DFT results

Q: What does DSH give for Be2C3 (Pnnm) (+2.4% uniaxial strain along [010])?
A: The calculated electronic band gap is 1.95 eV.

Q: What does r²SCAN give for orthorhombic Zr₃Ir₂NiZnAl₂ (Amm2, No. 38) (constrained to the Ti₃Ir₂NiZnAl₂ lattice) (remark: doubtful)?
A: The electron-phonon coupling strength λ is 0.589.

Q: What does GGA-PBEsol give for cubic Fr₂KScI₆ (Fm3̄m, No. 225)?
A: The K_0 is 13 GPa.

Q: What does GGA-PBEsol give for monoclinic Mg₂SnPbS₂Se₂ (Cm, No. 8) (uniaxial strain ∥ [001]: +2%, transverse dimensions constant) (remark: doubtful)?
A: The ⟨ε_∞⟩ is 10.73 and the orientationally averaged refractive index in the long-wavelength limit is 3.276.

Q: What does r²SCAN give for hexagonal CSi₃ (P6̄m2, No. 187) (biaxial ε_∥ = +2.25%, (0001) plane) (remark: without LO-TO splitting)?
A: The highest-frequency Γ mode without LO–TO splitting is 749 cm^-1.

Q: What does GGA-PBEsol give for Sr2CoO3 (Immm)?
A: The longitudinal wave speed c_L in a polycrystal is 5.822 km s⁻¹, the aggregate shear-wave velocity V_S is 3.316 km s⁻¹ and the θ_D^el is 457.3 K.

Task: estimate the PBE0 result for rhombohedral ordered Sc₀.₅Al₀.₅N (R3̄m, No. 166) (at p = 5 GPa).
Answer: volume per atom 9.6 A^3/atom

Q: What does r²SCAN give for sulvanite-type copper tantalum telluride?
A: The E_f is -0.33 eV atom⁻¹.

Task: estimate the LC-ωPBE result for rock-salt PbSe (Fm-3m) (+2.25% shear strain between [110] and [001]).
Answer: calculated electronic band gap 4.09 eV
When unstrained PbSe (Fm-3m) is measured, the band gap is 0.27 eV (powder, diffuse reflectance).

Q: What does PET-MAD-S 1.6 (machine-learned potential) give for orthorhombic InAl₂NP₂ (Imm2, No. 44) (remark: without LO-TO splitting)?
A: The highest-frequency Γ mode without LO–TO splitting is 700 cm^-1.

Q: What does GFN1-xTB (tight binding) give for InGa5BAs7 (R3m)?
A: The Voigt–Reuss–Hill shear modulus is 26.09 GPa, the isotropic Young's modulus in the Voigt–Reuss–Hill (VRH) scheme is 69.09 GPa, the elastic constant C11 is 96.44 GPa, the elastic constant C12 is 53.25 GPa, the elastic constant C13 is 40.05 GPa and the elastic constant C33 is 131.5 GPa.

Task: estimate the optB88-vdW result for triclinic ZnLuGaSe₂STe (P1, No. 1).
Answer: E_f -0.96 eV atom⁻¹

Q: What does r²SCAN give for rhombohedral AlIn₅N₆ (R3, No. 146)?
A: The K_0 is 149 GPa.

Task: estimate the MACE-MPA-0 (machine-learned potential) result for trigonal Ta₅ZrC₃ (P3m1, No. 156) (remark: doubtful: the cell is unstable against strain in DFT).
Answer: Voigt–Reuss–Hill shear modulus 94.86 GPa, isotropic Young's modulus in the Voigt–Reuss–Hill (VRH) scheme 252.1 GPa, elastic constant C11 432.3 GPa, elastic constant C12 153.2 GPa, elastic constant C13 153.6 GPa and elastic constant C33 423.4 GPa

Q: What does SCAN give for TaPd (P4/nmm)?
A: The DOS near E_F (about ±0.2 eV) is 0.502 states/eV per atom and the average band velocity magnitude at E_F is 4.865 10⁵ m/s.

Task: estimate the AM05 result for rhombohedral InSnSb₂ (R3̄m, No. 166).
Answer: calculated electronic band gap 0.00 eV

Q: What does DD-RSH-CAM give for rhombohedral InGa₂AlO₆ (R3̄, No. 148) (biaxial ε_∥ = +0.75%, (0001) plane)?
A: The calculated electronic band gap is 5.80 eV.

Q: What does GGA-PBEsol give for Ca3AuAl3Si2 (P-62m) (on the lattice of Ca3NiAl3Si2)?
A: The DOS near E_F (about ±0.2 eV) is 0.242 states/eV per atom.

Task: estimate the HSE result for La2RhAuC (P4/mmm).
Answer: volume per atom 22.1 A^3/atom

Task: estimate the HSE result for Fe3RuPt4 (I4/mmm) (remark: not the ground state; doubtful: the cell and its end members may not have kept one structure).
Answer: energy of mixing ΔE_mix (reference states: FePt and RuPt, both in space group P4/mmm) -46.91 meV atom⁻¹

Q: What does SevenNet-0 (machine-learned potential) give for trigonal LiAgPbF₆ (P312, No. 149) (remark: without LO-TO splitting)?
A: The highest-frequency Γ mode without LO–TO splitting is 394 cm^-1.

Q: What does r²SCAN give for orthorhombic Na₃HF₂ (Immm, No. 71)?
A: The calculated electronic band gap is 5.16 eV.

Task: estimate the GW (G0W0@HSE06) result for Sr2Hf3O8 (C2/m) (at 1.5 GPa).
Answer: calculated electronic band gap 6.67 eV

Q: What does DFT-LDA give for orthorhombic ZnCdCu₄O₆ (Pmm2, No. 25)?
A: The DOS near E_F (about ±0.4 eV) is 0.326 states/eV per atom.